formula  symmetry  system  functional  remark  result  observed
Ba2 Cd1 Ga6 Mg1  C222  -  DFT-PBEsol  -  volume 22.9 Å³/atom  -
RbKMgH4  I4mm  at 5 GPa  SCAN+rVV10  -  volume 13.9 Å³/atom  -
NaTlS  P4/nmm  -  DFT-HSE06  -  calculated smallest direct gap 1.884 eV  -
SnGeO4  Pmn21  -  rigid-ion Morse (force field)  -  volume 10.6 Å³/atom  -
Ge1 S4 Sn1  Pc  -  LDA (VWN)  -  calculated band gap 1.85 eV  -
As1 P11 Sr4  P1  -  DSH  -  calculated band gap 2.17 eV  -
CaAl2Se4  Cccm  -  DFT-r2SCAN  without LO-TO splitting  top optical phonon 437 cm-1  -
GaBP2  P-4m2  -  MGGAC  -  hole mass (harmonic mean over directions) 0.280 m_e  -
Co1 Pd1 Si2  Pmc2₁  -  DFT-PBEsol  -  phonon-limited resistivity at 300 K 42.0 μΩ cm  -
2H-tungsten diselenide  -  +4.5% biaxial strain in the (0001) plane  optB88-vdW  -  volume 23.0 Å³/atom  unstrained WSe2 (P63/mmc): volume = 20.26 Å³/atom (diffraction)
Mn2 Sb2 Sr1  P3̄m1  +1% biaxial strain in the (0001) plane  SevenNet-l3i5 (machine-learned potential)  not the ground state  lowest optical phonon at the zone centre (negative if imaginary) 47.22 cm⁻¹  -
Ag1 Au1 Sr2  P4/mmm  -  DFT-PBEsol  -  bulk modulus 39 GPa  -
WN  P63mc  -  DFT-HSE06  -  lowest optical phonon at the zone centre (negative if imaginary) -95.51 cm⁻¹  -
Mo1 Nb1 Pd4  Pmmm  -  PET-OMAD-S (machine-learned potential)  -  bulk modulus 225 GPa  -
In2 Mg1 Sr1 Zn1  I4̄m2  -  PBEsol+D3(BJ)  -  density of states within about 0.2 eV of the Fermi level 0.446 states/eV per atom  -
Ag1 Hg1 P1 Se4  Pc  -  DFT-PBEsol  -  hole mass (harmonic mean over directions) 0.834 m_e; shear modulus (Hill average) 16.54 GPa; Young's modulus (Hill average) 43.00 GPa; highest zone-centre vibration of the computed cell 406.9 cm⁻¹; Poisson's ratio (Hill average) 0.300; longitudinal speed of sound in a polycrystal 2.993 km/s  -